Calculated properties

Ga2AlN3 (space group C2221) by DFT-r2SCAN (remark: without LO-TO splitting) => highest-frequency Γ mode without LO–TO splitting 756 cm⁻¹
zinc-blende AlN, applied [001]–[110] shear of +3.6% by PET-OMAD-S (machine-learned potential) (remark: without LO-TO splitting) => highest-frequency Γ mode without LO–TO splitting 656 cm⁻¹; vs experimental value: AlN (F-43m): highest zone-centre phonon = 646 cm⁻¹ (film, infrared spectroscopic ellipsometry)
hcp Ir, (11-20) in-plane biaxial strain of +1.2% by MEAM (force field) (remark: without LO-TO splitting) => highest-frequency Γ mode without LO–TO splitting 261 cm⁻¹
intermetallic HfV2Al4 (space group I4/mmm, No. 139) by DFT-PBEsol (remark: without LO-TO splitting) => highest-frequency Γ mode without LO–TO splitting 415 cm⁻¹
titanium niobium cobalt silicide TiNbCoSi2 (space group I-4m2, No. 119), external pressure of 2.5 GPa by SevenNet-0 (machine-learned potential) (remark: without LO-TO splitting) => highest-frequency Γ mode without LO–TO splitting 594 cm⁻¹
Kr (space group Pm-3n, No. 223) by rVV10 (remark: without LO-TO splitting) => highest-frequency Γ mode without LO–TO splitting 93 cm⁻¹
HgSbP (space group P3m1, No. 156) by DFT-PBEsol (remark: without LO-TO splitting) => highest-frequency Γ mode without LO–TO splitting 257 cm⁻¹
In4PAsSb2 (space group R3m, No. 160) by DFT-r2SCAN (remark: without LO-TO splitting) => highest-frequency Γ mode without LO–TO splitting 298 cm⁻¹
BiSAt (space group P2_1/m, No. 11), +4.5% axial strain in the [100] direction by DFT (LDA) (remark: without LO-TO splitting) => highest-frequency Γ mode without LO–TO splitting 248 cm⁻¹
beryllium copper chloride BeCu2Cl4 (space group I-42m, No. 121), external pressure of 8 GPa by DFT-PBEsol (remark: without LO-TO splitting) => highest-frequency Γ mode without LO–TO splitting 594 cm⁻¹
cubic BAs (space group F-43m), +5.4% shear strain between [110] and [001] by DFT-r2SCAN (remark: without LO-TO splitting) => highest-frequency Γ mode without LO–TO splitting 727 cm⁻¹; vs experimental value: unstrained BAs (zinc blende, F-43m): highest zone-centre phonon = 698 cm⁻¹ (single crystal, 294 K, Raman spectroscopy)
PdCu7 (space group Fm-3m) by GFN1-xTB (tight binding) (remark: without LO-TO splitting) => highest-frequency Γ mode without LO–TO splitting 177 cm⁻¹
AlB4N5 (space group Imm2), +1% biaxial strain in the (001) plane by DFT-PBEsol (remark: without LO-TO splitting) => highest-frequency Γ mode without LO–TO splitting 1130 cm⁻¹
RbCsHg2As2 (space group P-3m1) by SevenNet-l3i5 (machine-learned potential) (remark: without LO-TO splitting) => highest-frequency Γ mode without LO–TO splitting 129 cm⁻¹
SrBaS2O6 (space group R-3, No. 148) by HISS (remark: without LO-TO splitting) => highest-frequency Γ mode without LO–TO splitting 1041 cm⁻¹
intermetallic AgAl7 (space group Pmmm, No. 47) by PET-OMAD-S (machine-learned potential) (remark: without LO-TO splitting) => highest-frequency Γ mode without LO–TO splitting 303 cm⁻¹